According to GGA-PBEsol, AuPdIn [C2/m] has a resistivity ρ at 300 K of 12 uOhm cm.
At the LDA level, In2Te [C2/m] (remark: doubtful) shows a volume per atom of 29 Å³ per atom.
According to PET-OMat-S (machine-learned potential), ordered Zn0.5Cd0.5CN2 [R-3m] (periodic 1/1 multilayer) has a polycrystalline shear modulus in the Voigt-Reuss-Hill approximation of 24.88 GPa, a Young's modulus (Voigt–Reuss–Hill average) of 68.66 GPa, a C11 of 106.7 GPa, a C12 of 68.88 GPa, a C13 of 73.08 GPa and a C33 of 288.9 GPa.
At the AM05+U level, InGeS [P4/nmm] (on the lattice of YGeS) shows a density of states within about 0.2 eV of the Fermi energy of 0.367 states/eV per atom.
According to HSE, MgMnAl [Pmmm] (remark: doubtful) has a maximum phonon frequency at Γ (simulation cell) of 347.2 cm-1.
At the MACE-MPA-0 (machine-learned potential) level, Pd2AgSn [P4/mmm] shows a polycrystalline shear modulus in the Voigt-Reuss-Hill approximation of 19.87 GPa, a Young's modulus (Voigt–Reuss–Hill average) of 56.02 GPa, a C11 of 113.4 GPa, a C12 of 107.2 GPa, a C13 of 92.16 GPa and a C33 of 120.2 GPa.
At the HSE12 level, Sr2HFCl2 [P-4m2] shows a wavenumber of the lowest-lying optical phonon at the Brillouin zone centre (negative if imaginary) of 103.4 cm-1.
At the PET-MAD-S 1.6+D3(BJ) (machine-learned potential) level, Mg2Cd4ZnTe7 [R3m] shows an enthalpy of formation of -0.7 eV per atom.
According to r²SCAN, Al4NP2As [Pmm2] (-0.5% uniaxial deformation along [001]) (remark: without LO-TO splitting) has a highest phonon wavenumber at q = 0 (without LO–TO splitting) of 539 cm-1.
At the LDA level, HfSc3Co2 [Fmm2] (remark: doubtful: it includes the strain energy of another functional's geometry) shows an enthalpy of formation of -0.3 eV per atom.
At the TPSS level, Cd3GeI8 [R-3m] shows an electron effective mass m* of 0.43 mₑ.
According to LDA, AuGeBi [P3m1] has an enthalpy of formation of 0.0 eV per atom.
At the HSE level, ordered Sc0.4Ga0.2Al0.4N [R-3m] (at the lattice parameters of Sc2InAl2N5) shows a theoretical minimum direct energy gap of 2.713 eV.
At the r2SCAN+D3(BJ) level, Cs2NaInBr3Cl3 [Fmm2] (remark: doubtful) shows a m_h* (harmonic average over directions) of 1.214 mₑ.
At the OFR2 level, AgBTe2 [I-42d] shows a volume per atom of 24 Å³ per atom.
At the PBEsol+DMFT level, LuCoPO [P4/nmm] (under biaxial strain of -0.75% in the (001) plane) shows a theoretical electronic band gap of 0.0 eV.
According to HSE, wurtzite boron phosphide [P6_3mc] (under biaxial strain of +1.5% in the (11-20) plane) has a theoretical minimum direct energy gap of 3.440 eV, an elastic strain energy of 7.515 meV/atom and a mean in-plane stress σ_∥ (positive = tensile) of 6.748 GPa. Experiment gives BP (F-43m) a smallest direct gap of 4.25 eV (film, photo- and electroreflectance).
According to r²SCAN, Hg2B [P-3m1] has a volume per atom of 19 Å³ per atom.
At the r2SCAN+rVV10 level, Zr2SnS6 [C2/m] shows a m_h* (harmonic average over directions) of 0.920 mₑ.
According to HSE, VNbMoP3 [R3] has an enthalpy of formation of -0.9 eV per atom.
At the LDA level, CsCl-type TiRh shows a density of states within about 0.2 eV of the Fermi energy of 1.375 states/eV per atom and an average electron speed at the Fermi level of 3.572 10⁵ m/s.
According to r²SCAN, Sr2GeO4 [Ama2] (-1% biaxial strain in the (010) plane) has a volume per atom of 15 Å³ per atom.
At the GGA-PBEsol level, Cd3HgZn2Te3Se3 [Cm] (remark: doubtful: the gap is so narrow that the bands may be inverted) shows a m_h* (harmonic average over directions) of 0.087 mₑ.
At the GGA-PBEsol level, ordered Cd0.75Hg0.25S0.25Te0.75 [P3m1] (-1% uniaxial deformation along [11-20]) shows a volume per atom of 32 Å³ per atom.
At the r2SCAN+D3(BJ) level, BeAg2SnTe4 [I-4] shows an enthalpy of formation of -0.2 eV per atom.
According to GGA-PBEsol, Zr3CoNi2Ga3 [P-62m] (on the lattice of Zr3CoNi2Al3) has a density of states within about 0.2 eV of the Fermi energy of 0.699 states/eV per atom.
According to GGA-PBEsol, YAgS2 [P2/m] has a m_h* (harmonic average over directions) of 0.413 mₑ, a polycrystalline shear modulus in the Voigt-Reuss-Hill approximation of 23.00 GPa, a Young's modulus (Voigt–Reuss–Hill average) of 61.40 GPa, a Voigt-Reuss-Hill Poisson ratio ν_VRH of 0.335, a speed of sound (longitudinal, polycrystalline) of 4.368 km s⁻¹ and a shear sound speed (polycrystalline) of 2.176 km s⁻¹.
At the r²SCAN level, ordered GaP0.4As0.4Sb0.2 [R3m] (+1% biaxial strain in (10-10), no Poisson relaxation) shows an average distance from each atom to its closest neighbor of 2.433 Å, a shortest Ga–neighbor distance in the first coordination shell of 2.367 Å and a distance from gallium to the furthest atom in its first coordination sphere of 2.668 Å.
According to HSE, CaZrHf2O7 [C2] has a volume per atom of 15 Å³ per atom.
At the HSE level, ordered Sr0.5Ca0.5Ag2 [Cm] shows a density of states within about 0.4 eV of the Fermi energy of 0.340 states/eV per atom and a mixing enthalpy with respect to Imma CaAg2 and Imma SrAg2 of 5.976 meV/atom.
According to SevenNet-l3i5 (machine-learned potential), scandium oxide [Immm] has a volume per atom of 13 Å³ per atom. In the lab, Sc2O3 (Ia-3) shows a volume of 11.92 Å³/atom (diffraction).
At the HSE level, ordered Mg0.2Cd0.2Zn0.6S [R3m] shows a wavenumber of the lowest-lying optical phonon at the Brillouin zone centre (negative if imaginary) of 36.78 cm-1.